Calculated properties

magnesium scandium sulfide MgScS2 (space group No. 166)
functional: PET-OMAD-S (machine-learned potential)
V/N: 17.3 Å^3/atom

intermetallic Ti2NbCu6Al3 (space group No. 123), -1% (001) biaxial strain
functional: DFT (PBEsol)
remark: doubtful
net magnetic moment μ: 0.08 μB per atom

Mg2CdZn2Se5 (space group I-4m2)
functional: hybrid DFT (HSE06)
calculated bandgap: 2.57 eV

intermetallic LaNi2In (space group No. 38)
functional: DFT (r2SCAN)
density: 8.058 g/cm³
avg. NN distance rNN: 2.581 Å
unit-cell edge length a: 4.053 Å
lattice parameter b: 3.903 Å
cell parameter along the c axis: 9.670 Å
minimum nearest-neighbour distance for Ni: 2.439 Å

intermetallic CuInSn (space group No. 99), external pressure of 4 GPa
functional: PET-OMAD-S (machine-learned potential)
V/N: 19.2 Å^3/atom

intermetallic Ir3Pt2Al5 (space group No. 123), -2% (001) biaxial strain
functional: DFT (r2SCAN)
unit-cell edge length a: 2.871 Å
cell parameter along the c axis: 16.59 Å
density: 13.38 g/cm³
avg. NN distance rNN: 2.601 Å
shortest Pt–X distance (X in the first shell): 2.658 Å
d_max from Pt to its first coordination shell: 3.433 Å

potassium chromium fluoride KCrF6 (space group No. 148), 120° spin spiral
functional: hybrid DFT (HSE06)
calculated bandgap: 2.92 eV

LaY3Zn3Ga (space group R-3m), R-3m order with 25% unlike pairs
functional: hybrid DFT (HSE06)
remark: doubtful: it includes the strain energy of another functional's geometry
enthalpy of formation: -0.45 eV atom⁻¹

Sc3GeN (space group No. 221), external pressure of 6 GPa
functional: DFT-LDA
V/N: 14.9 Å^3/atom

Hf4Co2Cu (space group R-3m), -1.2% uniaxial strain along [0001]
functional: DFT (r2SCAN)
strain averaged over the two transverse directions: 0.419 %

rubidium lead antimonide Rb2PbSb2 (space group No. 72)
functional: DFT (PBEsol)
enthalpy of formation: -0.23 eV atom⁻¹

Au2CuSbS4 (space group No. 121)
functional: PET-MAD-S 1.6 (machine-learned potential)
wavenumber of the lowest-lying optical phonon at the Brillouin zone centre (negative if imaginary): -39.99 cm-1

C20H20S2 (space group No. 2)
functional: HSE06+D3
V/N: 9.6 Å^3/atom
experiment: volume 10.03 Å³/atom (300 K, diffraction)

HfTi2SiO8 (space group Pmmn), on the lattice of HfSn2SiO8
functional: DFT (PBEsol)
calculated bandgap: 1.52 eV

strontium manganese oxide SrMn3O4 (space group No. 65)
functional: DFT (r2SCAN)
net magnetic moment μ: 1.44 μB per atom

Bi2O3 (space group P31c), -3.6% biaxial strain in the (0001) plane
functional: hybrid DFT (HSE06)
calculated Eg (direct): 2.257 eV
experiment: unstrained Bi2O3 (β, tetragonal, P-421c): band gap 2.58 eV